GGA-PBE gives 1T-CrTe2 a unit-cell edge length a of 3.830 angstrom and a cell length c of 6.210 angstrom. Measurements on CrTe2 (P-3m1) find a = 3.79, c = 6.1 Å (1T, quoted from earlier experiment). r²SCAN gives seligmannite CuPbAsS3 (geometry: r2SCAN-rVV10) (remark: of the electrons alone, at long wavelengths) an index of refraction of 2.97 and a double refraction of 0.0970. vdW-DF3-opt2 gives monoclinic NiP2 a unit-cell edge length a of 6.404 angstrom, a unit cell dimension b of 5.606 angstrom, a cell length c of 5.617 angstrom and a β of 119.59 °. Measurements on NiP2 (C2/c) find a = 6.374, b = 5.616, c = 5.629 Å (single crystal, 100 K, single-crystal X-ray diffraction, on the paper's own axes). optB86b-vdW predicts that VNaSi2O6 pyroxene has a local spin moment on V of 1.49 μ_B. HSE06+D3 gives CrSb2 (Pnnm) (remark: D3 may have made this false) a local spin moment on Cr of 3.28 μ_B. In experiments on CrSb2 (Pnnm), the ordered moment is 1.94 μB (marcasite, for Cr, neutron diffraction). GGA-PBE gives RbBO2 (R-3c, rhombohedral) a mean atomic volume of 17 Å³/atom. Measurements on it find a volume of 16.12 Å³/atom (293 K, diffraction). HISS gives defect chalcopyrite Ga2HgS4 (geometry: r2SCAN) a calculated VBM–CBM gap of 3.1 eV. When it is measured, the band gap is 2.79 eV (thiogallate, 300 K, indirect, optical). r2SCANh predicts that scheelite GdLiF4 has a calculated VBM–CBM gap of 9.0 eV.